Simulation summary

According to DFT (LDA), a GaInN2(110) slab (I-42d) (6.8 Å thin film) has a calculated energy gap of 0.77 eV. In the lab, In0.5Ga0.5N (alloy, wurtzite, P63mc) shows a band gap of 1.75 eV (film, 295 K, optical absorption).

According to optB88-vdW, Bi2SeTe2 (R3m) has a calculated energy gap of 0.44 eV. As measured, Bi2SeTe2 (R-3m) has a band gap of 0.29 eV (maximum of Bi2Te3-Bi2Se3 solid solutions, near this composition).

According to optB86b-vdW, ZnLi2Si3 (P3m1) has a calculated energy gap of 0.00 eV.

At the DFT-PBE level, an Al2SiO5(001) slab (Cmcm) (4.5 Å thin film) shows a calculated energy gap of 2.80 eV. Measurements on bulk Al2SiO5 (Pnma) find a band gap of 9.1 eV (single crystal, XPS valence edge plus core-level electron energy loss onset).

According to revPBE+D3(BJ), BiSbSeTe2 (Cm) (remark: doubtful: the gap is so narrow that the bands may be crossed or inverted) has a calculated energy gap of 0.12 eV.

According to DFT-PBE, the (100) surface of Ge2Si5C (I-4) (5.3 Å film) has a calculated energy gap of 0.63 eV.

According to PBE+U, the (010) surface of ZrTiO4 (P21212) (12.8 Å film) has a calculated energy gap of 2.96 eV. Experimentally, bulk ZrTiO4 (alloy, Pbcn) has a band gap of 3.65 eV (diffuse reflectance at room temperature).

At the PBE+U level, a CoMgO2(100) slab (Pmn21) (4.9 Å thin film) (remark: not the ground state) shows a calculated energy gap of 0.77 eV.

According to DFT-PBE, a (110) film of lithium aluminide (approx. thickness 11 Å, Zn instead of the outermost Li) has a calculated energy gap of 0.00 eV.

According to HSE06@PBE, HgRbF3 (Pm-3m) has a calculated energy gap of 2.45 eV.

At the DFT (r2SCAN) level, a NiRu3(110) slab (Cmc21) (4.5 Å thin film) shows a calculated energy gap of 0.00 eV.

At the DFT-PBEsol level, WRuO4 (Cmmm) shows a calculated energy gap of 0.00 eV.

According to WC, a fct iron platinum(110) slab (11.4 Å thin film) has a calculated energy gap of 0.00 eV.

According to DFT-PBEsol, a sheet of WMo2S3Se3 has a calculated energy gap of 1.63 eV.

At the DFT-PBE level, CaCH2O3Cl (C2/m) shows a calculated energy gap of 3.57 eV.

At the rSCAN level, Al3InAs3Sb (Cm) shows a calculated energy gap of 1.16 eV.